According to DFT (PBE), BeFeNi₂ (space group P4/mmm) has an average volume per atom of 10.1 Å³ per atom. At the MACE-MPA-0 (machine-learned potential) level, NiPd₃Pt₄Si₈ (space group Pm) (+3% equibiaxial strain in (001)) shows a strain energy of 20.27 meV atom⁻¹ and an average in-plane stress (σxx + σyy)/2 (tensile > 0) of 7.022 GPa. At the DFT (PBEsol) level, C₄LaZr (space group C2/m) shows an average volume per atom of 13.3 Å³ per atom. According to PET-OMat-S (machine-learned potential), BO₆VZn₂ (space group R3) (remark: without LO-TO splitting) has a maximum zone-center phonon frequency (no LO-TO splitting) of 1088 cm⁻¹. According to DFT-LDA, ordered WS₀.₅Se₁.₅ (space group P3m1) (under uniaxial strain of -1.5% in the [11̄00] direction) has a hole effective mass mh* harmonically averaged over directions of 0.841 mₑ, a strain energy of 3.071 meV atom⁻¹ and a longitudinal stress in uniaxial tension (+) or compression (−) of -3.368 GPa. According to MACE-MPA-0 (machine-learned potential), HfZr2Se6 (space group Immm) has an average volume per atom of 23.3 Å³ per atom. According to SevenNet-l3i5 (machine-learned potential), P₂RbSb (space group Fd3̄m) has an average volume per atom of 43.0 Å³ per atom. According to DFT (PBEsol), AsCaPZn₂ (space group P2/m) has a theoretical energy band gap of 0.00 eV. At the DFT (PBE) level, cubic perovskite CsCdF3 (space group Pm-3m) (+3.6% uniaxial strain along [001], other dimensions held) shows a theoretical lowest direct bandgap of 3.892 eV. According to PET-OMAD-S (machine-learned potential), SnC2Si9 (space group P3) (+2% biaxial strain in the (0001) plane, other dimensions held) has a strain energy of 11.26 meV atom⁻¹ and an average in-plane stress (σxx + σyy)/2 (tensile > 0) of 5.096 GPa. At the DFT (r2SCAN) level, ordered Ti₀.₅Zr₀.₅N (space group P6̄m2) shows a density of states N(E) averaged over approximately EF ± 0.2 eV of 0.251 states/eV per atom. Experiment gives LuIn3 (Pm-3m) a Debye temperature of 151 K (AuCu3 type, single crystal, Bloch-Grüneisen fit to resistivity). According to DFT (PBE), LuIn3 (space group Pm-3m) has a directionally averaged bare plasma frequency of 6.494 eV, a ⟨ρλ⟩ (orientational average) of 11.15 10⁻¹⁶ Ω m², a Voigt-Reuss-Hill Poisson ratio ν_VRH of 0.310, a vL (polycrystal) of 3.130 km s⁻¹, an aggregate shear-wave velocity VS of 1.641 km s⁻¹ and a Debye temperature derived from elastic moduli of 188.1 K. At the DFT-LDA level, CaF₃Tl (space group Pm3̄m) (fixed CsCaF₃ cell) shows a Voigt-Reuss-Hill Poisson ratio ν_VRH of 0.300, a vL (polycrystal) of 3.917 km s⁻¹, an aggregate shear-wave velocity VS of 2.094 km s⁻¹ and a Debye temperature derived from elastic moduli of 269.9 K. In experiments on CrLaO3 (Pnma), the ordered moment is 2.45 μB (for Cr, 4.2 K). At the revPBE level, CrLaO₃ (space group R3̄c) shows a highest spin moment of any atom of 2.185 Bohr magnetons. Experimentally, unstrained AlAs (zinc blende, F-43m) has a highest zone-centre phonon of 363 cm⁻¹ (Raman). According to DFT (PBEsol), WZ AlAs ([112̄0] axis strained by -3.6%, remaining dimensions unchanged) (remark: without LO-TO splitting) has a maximum zone-center phonon frequency (no LO-TO splitting) of 374 cm⁻¹. According to DFT (PBEsol), S₂W (space group P2₁/c) ([001] axis strained by -3%, remaining dimensions unchanged) has a density of states N(E) averaged over approximately EF ± 0.4 eV of 0.232 states/eV per atom, a strain energy of 10.04 meV atom⁻¹ and a longitudinal stress in uniaxial tension (+) or compression (−) of -6.641 GPa. According to DFT (r2SCAN), Fe₂O₅Sr₂ (space group P4/mmm) (spin-unpolarized) (remark: doubtful: it includes the strain energy of another functional's geometry) has a total energy with respect to the ferromagnetically initialised solution of 1856 meV per Fe atom. According to DFT (PBEsol), Al₂LaLuO₆ (space group I4̄2m) has a hole effective mass mh* harmonically averaged over directions of 1.043 mₑ. According to DFT (PBE), YScO3 (space group Imma) (remark: doubtful: it includes the strain energy of another functional's geometry) has a ΔE relative to R3̄c of -29.31 meV atom⁻¹. According to MS2, YTlBr4 (space group Cmmm) (remark: doubtful: it includes the strain energy of another functional's geometry) has a formation energy from the elements of -1.64 eV/atom. At the DFT-LDA level, CaS₈Ti₄ (space group R3̄m) shows a density of states N(E) averaged over approximately EF ± 0.4 eV of 0.464 states/eV per atom. According to DFT (PBEsol), PbSi2C3 (space group P63mc) (-3% biaxial strain in the (11-20) plane) has an a of 3.216 Å, a c-axis length of 15.89 Å, a D_calc of 6.832 g/cm³, a mean NN distance of 1.891 Å, a shortest Si–neighbor distance in the first coordination shell of 1.806 Å and a longest Si bond length in the first coordination shell of 1.976 Å. According to revPBE+D3(BJ), a nanosheet of O₄Sn₃Zn (remark: doubtful) has an E_vac − E_VBM of 5.24 eV. According to PET-OMat-S (machine-learned potential), Ti3Ni3Al2 (space group Pm) has a formation energy from the elements of -0.41 eV/atom.